1. SiO2 (space group R32): PET-OMAD-S (machine-learned potential) volume 16.2 Å^3/atom [expt.: SiO2 (P3221): volume 12.56 Å³/atom (diffraction)]